SnNiF<sub>6</sub> (space group R-3) | r²SCAN+U shifted to the HSE06 gap | n<sub>∞</sub> 1.50 | high-frequency dielectric constant 2.26 | real refractive index (589 nm) 1.51 | birefringence in the long-wavelength limit 0.003 | Δn(589 nm) 0.003 | V-number 65
V2NiRh (space group I4/mmm) | r2SCAN meta-GGA | vanadium 3d density of states at the Fermi energy per eV per vanadium atom 1.25 | nickel 3d density of states at the Fermi energy per eV per nickel atom 0.36 | rhodium 4d density of states at the Fermi energy per eV per rhodium atom 0.38
C<sub>8</sub>H<sub>10</sub>O<sub>3</sub> (space group P-1) | r²SCAN+rVV10 | minimum hydrogen–oxygen bond distance d<sub>min</sub> 1.01 angstrom | minimum carbon–hydrogen bond distance d<sub>min</sub> 1.08 angstrom | minimum carbon–oxygen bond distance d<sub>min</sub> 1.23 angstrom | closest C–C contact distance 1.36 angstrom
AgVTe4 (space group C2/m) | r²SCAN+rVV10 | elastic stiffness C46 7.3 GPa
NiTh<sub>2</sub>B<sub>10</sub> (space group Pbam) | r2SCAN meta-GGA | elastic stiffness C44 138 GPa | elastic stiffness C55 141 GPa | elastic stiffness C66 211 GPa
InSr<sub>2</sub>NaCl<sub>8</sub> (space group P2/m) | HSE06 hybrid DFT | theoretical lowest direct bandgap 4.94 eV | theoretical fundamental gap including spin–orbit effects 4.84 eV
Ir<sub>5</sub>NiZr<sub>6</sub> (space group Immm) | r2SCAN meta-GGA | Zr 4d PDOS per atom integrated over occupied states 3.0 | E<sub>F</sub>-referenced center of mass of the occupied Zr 4d partial DOS -3.30 eV | Ni 3d PDOS per atom integrated over occupied states 8.9 | E<sub>F</sub>-referenced center of mass of the occupied Ni 3d partial DOS -1.97 eV | Ir 5d PDOS per atom integrated over occupied states 8.0 | E<sub>F</sub>-referenced center of mass of the occupied Ir 5d partial DOS -3.54 eV
BaSr2In2As4 (space group C2/m) | r²SCAN+rVV10 | elastic stiffness C46 -3.7 GPa
BaCoP<sub>2</sub>O<sub>8</sub> (space group C2/m) | r²SCAN+U | electron effective mass m* 5.60 m_0
AgIr2F11 (space group I4/mcm), 193Ir Mössbauer spectrum | r2SCAN meta-GGA | iridium isomer shift referenced to metallic iridium -0.65 mm/s
V7W2Mo2 (space group C2/m) | r2SCAN meta-GGA | formation energy from the elements -0.08 eV atom⁻¹
InIr<sub>2</sub>Mg<sub>3</sub> (space group Cmmm) | r2SCAN meta-GGA | density of states at the Fermi energy including spin-orbit interaction 0.29 per eV per atom
AcSBr (space group P21/c) | r²SCAN+rVV10 | mean Bader atomic volume of actinium 25.2 Å3 | mean Bader atomic volume of sulfur 31.7 Å3 | mean Bader atomic volume of bromine 39.7 Å3
AuLiI<sub>2</sub> (space group R-3m) | r²SCAN shifted to the HSE06 gap+SOC | n<sub>∞</sub> 2.09 | high-frequency dielectric constant 4.36 | real refractive index (589 nm) 2.17 | birefringence in the long-wavelength limit 0.452 | Δn(589 nm) 0.520 | V-number 18
Cu<sub>3</sub>Ca<sub>4</sub>Sb<sub>8</sub> (space group P-4m2) | r²SCAN+rVV10 | ρ × λ (worst axis) 74.5 ×10⁻¹⁶ Ω m²
Mg5Pd6In (space group Immm) | r2SCAN meta-GGA | spectral extent of optical hyperbolicity 0.00 eV | mean imaginary part of the interband dielectric function from 800 to 2500 nm 15
PuTaO6 (space group C2/m) | r²SCAN+U | minimum tantalum–oxygen bond distance d<sub>min</sub> 1.97 angstrom | minimum plutonium–oxygen bond distance d<sub>min</sub> 1.99 angstrom
RbMgAlH6 (space group Imma) | r2SCAN meta-GGA | V<sub>zz</sub>(Rb) 0.74 ×10²¹ V/m² | asymmetry parameter of the electric field gradient at Rb 0.36 | magnitude of C<sub>Q</sub>(Rb) 2.40 MHz | highest ν<sub>NQR</sub>(Rb) 1.22 MHz | V<sub>zz</sub>(Mg) -1.10 ×10²¹ V/m² | asymmetry parameter of the electric field gradient at Mg 0.41
K<sub>3</sub>NS<sub>2</sub>O<sub>6</sub>·H<sub>2</sub>O (space group P-1) | r2SCAN meta-GGA | average volume per atom 13.9 Å³ per atom; vs experimental value: volume = 14.07 Å³/atom (diffraction)
Mn<sub>4</sub>VNb<sub>5</sub> (space group P4/mmm) | r2SCAN meta-GGA | bulk modulus 212 GPa
PuSeBr (space group Pmmn) | HSE06 hybrid DFT | theoretical bandgap energy 2.31 eV
Rh<sub>5</sub>Sc<sub>2</sub>Sb (space group Pbam) | r2SCAN meta-GGA | V<sub>zz</sub>(Sc) -0.97 ×10²¹ V/m² | asymmetry parameter of the electric field gradient at Sc 0.31 | magnitude of C<sub>Q</sub>(Sc) 5.14 MHz | highest ν<sub>NQR</sub>(Sc) 1.09 MHz | V<sub>zz</sub>(Sb) -6.43 ×10²¹ V/m² | asymmetry parameter of the electric field gradient at Sb 0.85
Fe<sub>5</sub>Hf<sub>2</sub>B<sub>4</sub> (space group Fmmm) | r2SCAN meta-GGA | magnetisation μ<sub>0M</sub> 0.28 T | electron spin polarisation at ε<sub>F</sub> -16 %
PtIrHf (space group Cmcm) | r2SCAN meta-GGA | unscreened intraband plasma energy 4.40 eV | minimum unscreened plasma energy over polarizations 3.77 eV | lowest plasmon excitation energy 13.82 eV | solar absorptance of an opaque sample 46 % | luminous transmittance of a 10 nm thick film 23 % | spectral extent of optical hyperbolicity 0.00 eV